DFT results

ordered Fe3Ge0.5Si0.5 (P4/mmm, no. 123), -2% biaxial strain in the (001) plane / PBE / volume: 11.6 Å³/atom
Ag2CuGe (P3m1, no. 156), at 5 GPa / vdW-DF2 / volume: 17.4 Å³/atom
zincblende germanium carbide (F-43m, no. 216), -2% biaxial strain in the (001) plane / PBEsol / volume: 11.6 Å³/atom
AgPd6AuSn4 (P-3m1, no. 164), at 6 GPa / PET-MAD-S 1.6 (machine-learned potential) / volume: 16.6 Å³/atom
ordered InP0.5As0.25Sb0.25 (P-4m2, no. 115) / PBEsol / volume: 28.3 Å³/atom
ZrTaSi4 (F222) / PBEsol / volume: 15.2 Å³/atom
IrSn2 (Fm-3m, no. 225), at 2 GPa / PBEsol / volume: 20.9 Å³/atom; vs measured: IrSn2 (Fm-3m) at ambient pressure: volume 21.22 Å³/atom (diffraction)
Sr2BiTaO6 (R-3, no. 148), +2% biaxial strain in the (0001) plane / optB88-vdW / volume: 15.4 Å³/atom
MgNiZn (Imma, no. 74), -2.25% uniaxial strain along [100] / PBEsol / volume: 13.9 Å³/atom
NbSi4C5 (I-4m2) / r2SCAN / volume: 11.1 Å³/atom
ordered InP0.5As0.5 (P3m1, no. 156) / GFN1-xTB (tight binding) / volume: 27.3 Å³/atom
K2CdF2Cl2 (P4/mmm) / PET-MAD-S 1.6+D3(BJ) (machine-learned potential) / volume: 25.1 Å³/atom
Sn2NF4Cl (Pmmm, no. 47) / PBE+D3(BJ) / volume: 21.1 Å³/atom
In3GaP4 (R3m), +1% uniaxial strain along [0001] / PET-OMat-S (machine-learned potential) / volume: 25.2 Å³/atom
hafnium silicate (R-3m, no. 166) / SevenNet-0+D3(BJ) (machine-learned potential) / volume: 22.4 Å³/atom; vs measured: HfSiO4 (I41/amd): volume 10.73 Å³/atom (diffraction)
C54-titanium disilicide, -0.8% biaxial strain in the (010) plane / PBE / volume: 14.0 Å³/atom; vs measured: unstrained TiSi2 (Fddd): volume 14.14 Å³/atom (diffraction)
lithium scandium tetrafluoride (R-3m, no. 166) / LDA / volume: 10.4 Å³/atom
Ba2BiTaO6 (Amm2) / MACE-MPA-0 (machine-learned potential) / volume: 17.3 Å³/atom
In2Sn2O7 (Fd-3m, no. 227) / PBE+SOC / volume: 12.7 Å³/atom
Ge2SiN4 (Cc, no. 9) / r2SCAN / volume: 10.7 Å³/atom
ordered Hf0.25Ti0.75O2 (Cm, no. 8), -2% biaxial strain in the (100) plane / PET-OMAD-S (machine-learned potential) (remark: doubtful) / volume: 12.3 Å³/atom
Be2TaVC2 (P-6m2) / PBE / volume: 8.7 Å³/atom
MgHgZnTe3 (P3m1, no. 156), -3% biaxial strain in the (0001) plane / PBE / volume: 32.3 Å³/atom
Al8P7As (Cm) / GFN1-xTB (tight binding) / volume: 21.4 Å³/atom
ordered Ga0.5Al0.5BN2 (Pmm2, no. 25) / PBE+D3(BJ) / volume: 9.8 Å³/atom
NiMgTi2O6 (R3, no. 146) / rigid-ion Morse (force field) / volume: 10.5 Å³/atom
WP2 (P63/mmc) / PET-OMAD-S (machine-learned potential) / volume: 16.2 Å³/atom; vs measured: WP2 (Cmc21): volume 14.64 Å³/atom (diffraction)
ordered Cd0.5Hg0.5S0.75Se0.25 (P3m1, no. 156), +1% biaxial strain in the (10-10) plane / LDA / volume: 25.5 Å³/atom
AgSbBr4 (P3m1, no. 156) / PBE+D3(BJ) / volume: 31.1 Å³/atom
ScAl5N6 (C2/m, no. 12), -1% uniaxial strain along [010] / PET-OMat-S+D3(BJ) (machine-learned potential) / volume: 8.7 Å³/atom
In2GaSe4 (P3m1, no. 156) / vdW-DF-C09 / volume: 27.9 Å³/atom
Bi2RuCoO6 (C2/m), at 3 GPa / PBEsol (remark: doubtful) / volume: 11.5 Å³/atom